DFT results

Rb₂NaBeF₆ (Fm3̄m, No. 225) | mBEEF | V/N: 14.0 Å3/atom
VRuCo2 (P4/mmm) | HISS | V/N: 11.2 Å3/atom
PbTiF₆ (Fm3̄m, No. 225) | LDA | V/N: 19.2 Å3/atom
V₅Pd (Cmmm, No. 65), -1.5% uniaxial strain parallel to [001] | HSE06 | V/N: 13.2 Å3/atom
ZrMoS₄ (Pm, No. 6), +3% (001) biaxial strain | r2SCAN+D3(BJ) | V/N: 20.6 Å3/atom
GeTe₂ (germanium ditelluride) (P3₁21, No. 152) | B1WC | V/N: 31.8 Å3/atom
NaKTe (F4̄3m, No. 216) | PBEsol | V/N: 38.2 Å3/atom [expt.: NaKTe (Pnma): volume 33.78 Å³/atom (diffraction)]
GeSi₂ (Imma, No. 74) | r2SCAN | V/N: 20.9 Å3/atom
B4P2AsSb (P3m1) | r2SCAN | V/N: 13.7 Å3/atom
Mg₂Cd₂S₃Se (R3m, No. 160) | PET-OMat-S (machine-learned potential) | V/N: 25.5 Å3/atom
Ta2NbV3AsP5 (Cm) | r2SCAN | V/N: 14.8 Å3/atom
RbCuTe (P6₃/mmc, No. 194) | PBEsol | V/N: 30.0 Å3/atom